DFT results

Sc3BSn (Pm-3m) by PET-OMAD-S (machine-learned potential) → volume 19.5 Å^3/atom; vs lab value: volume 19.10 Å³/atom (diffraction)
ordered Sn0.5Ge0.5 (P63/mmc) by DFT-r2SCAN → volume 24.2 Å^3/atom
LaLuAl2O6 (P-3m1) by DFT-r2SCAN → volume 12.4 Å^3/atom
InAl2As3 (P3m1) by DFT-r2SCAN → volume 24.6 Å^3/atom